GGA-PBEsol run on hexagonal BaSe6SrZr2 (P-6m2) finished: electronic DOS in a window of about ±0.2 eV centered on the Fermi energy = 0.238 states/eV per atom
GGA-PBEsol run on hexagonal Cu6IrPt (P-6m2) finished: electronic DOS in a window of about ±0.2 eV centered on the Fermi energy = 0.612 states/eV per atom
WC run on rhombohedral AuPd (R-3m), -1.5% biaxial strain in the (10-10) plane finished: electronic DOS in a window of about ±0.2 eV centered on the Fermi energy = 0.658 states/eV per atom, average electron speed at the Fermi level = 5.027 10⁵ m/s
vdW-DF2 run on hexagonal Al2Co3Rh3 (P-6m2) finished: electronic DOS in a window of about ±0.2 eV centered on the Fermi energy = 1.421 states/eV per atom, spin polarization near the Fermi level = -55.45 %, highest spin moment of any atom = 1.651 μB
r²SCAN run on tetragonal Ba2NbO6Ti (P4/mmm) finished: electronic DOS in a window of about ±0.2 eV centered on the Fermi energy = 0.201 states/eV per atom
GGA-PBEsol run on tetragonal Cd7Sn (P4/mmm), +4.5% shear strain between [001] and [100] finished: electronic DOS in a window of about ±0.2 eV centered on the Fermi energy = 0.352 states/eV per atom, shear stress τ = -0.320 GPa
GGA-PBE run on SrMg (Pm-3m), at 2 GPa finished: electronic DOS in a window of about ±0.2 eV centered on the Fermi energy = 0.838 states/eV per atom, average electron speed at the Fermi level = 4.706 10⁵ m/s
GGA-PBE run on ZnTiO3 (Pm-3m), on the lattice of CdTiO3 (remark: doubtful) finished: electronic DOS in a window of about ±0.2 eV centered on the Fermi energy = 0.103 states/eV per atom
WC run on cubic CGaPr3 (Pm-3m) finished: electronic DOS in a window of about ±0.2 eV centered on the Fermi energy = 5.873 states/eV per atom, spin polarization near the Fermi level = 82.64 %, highest spin moment of any atom = 2.533 μB
r²SCAN run on cubic WS3 (tungsten trisulfide) (Pm-3m) finished: electronic DOS in a window of about ±0.2 eV centered on the Fermi energy = 0.609 states/eV per atom
PW91 run on cubic LiPd2Sn (Fm-3m) finished: electronic DOS in a window of about ±0.2 eV centered on the Fermi energy = 0.403 states/eV per atom, average electron speed at the Fermi level = 8.677 10⁵ m/s
r²SCAN run on orthorhombic Ag3H4Na (Pmmm) finished: electronic DOS in a window of about ±0.2 eV centered on the Fermi energy = 0.049 states/eV per atom
r²SCAN+D4 run on hexagonal InSe (indium monoselenide) (P6_3/mmc) finished: electronic DOS in a window of about ±0.2 eV centered on the Fermi energy = 0.311 states/eV per atom, average electron speed at the Fermi level = 8.074 10⁵ m/s, total energy with respect to the R3m structure = 147.6 meV atom⁻¹
optB86b-vdW run on cubic MnPd (Pm-3m) (remark: not the ground state) finished: electronic DOS in a window of about ±0.2 eV centered on the Fermi energy = 0.567 states/eV per atom, average electron speed at the Fermi level = 5.916 10⁵ m/s, highest spin moment of any atom = 3.901 μB [lab value: MnPd (CuAuI type, P4/mmm): ordered moment = 4.4 μB (for Mn, 298 K, neutron diffraction)]
GGA-PBEsol run on tetragonal BPd2 (I4/mcm), on the lattice of Ni2B finished: electronic DOS in a window of about ±0.2 eV centered on the Fermi energy = 0.330 states/eV per atom
GGA-PBE run on face-centered cubic gold finished: electronic DOS in a window of about ±0.2 eV centered on the Fermi energy = 0.293 states/eV per atom, average electron speed at the Fermi level = 13.28 10⁵ m/s, G_H = 19.65 GPa, E_VRH = 56.31 GPa, elastic stiffness c11 = 154.7 GPa, elastic stiffness c12 = 132.0 GPa [lab value: shear modulus = 27 GPa, Young's modulus = 78 GPa (isotropic), C11 = 190 GPa, C12 = 162.98 GPa (single crystal, 296.5 K)]
r²SCAN run on famatinite (Cu3S4Sb), +2% biaxial strain in the (001) plane, other dimensions held finished: electronic DOS in a window of about ±0.2 eV centered on the Fermi energy = 0.182 states/eV per atom, strain energy = 7.289 meV atom⁻¹, mean in-plane normal stress in the tension-positive convention = 3.027 GPa
r²SCAN run on tetragonal AlIr2Ti (P4/mmm) finished: electronic DOS in a window of about ±0.2 eV centered on the Fermi energy = 0.350 states/eV per atom, average electron speed at the Fermi level = 5.486 10⁵ m/s, G_H = 120.0 GPa, E_VRH = 309.8 GPa, elastic stiffness c11 = 384.3 GPa, elastic stiffness c12 = 192.8 GPa
GGA-PBE run on Cu3AsSe4 (I-42m) finished: electronic DOS in a window of about ±0.2 eV centered on the Fermi energy = 0.348 states/eV per atom
GGA-PBE run on hexagonal La2MoN4V (P-6m2), on the lattice of La2TiMoN4 finished: electronic DOS in a window of about ±0.2 eV centered on the Fermi energy = 0.426 states/eV per atom
DFT-LDA run on MnP-type nickel germanide, -3% biaxial strain in the (010) plane, other dimensions held finished: electronic DOS in a window of about ±0.2 eV centered on the Fermi energy = 0.283 states/eV per atom
WC run on C54-titanium disilicide finished: electronic DOS in a window of about ±0.2 eV centered on the Fermi energy = 0.366 states/eV per atom
BLYP run on V3B2 (P4/mbm), +4.5% shear strain between [001] and [100] finished: electronic DOS in a window of about ±0.2 eV centered on the Fermi energy = 0.362 states/eV per atom
GGA-PBE run on monoclinic C2N2Ta3W (Cm), -1.2% biaxial strain in the (100) plane finished: electronic DOS in a window of about ±0.2 eV centered on the Fermi energy = 0.377 states/eV per atom, strain energy = 7.921 meV atom⁻¹, mean in-plane normal stress in the tension-positive convention = -9.730 GPa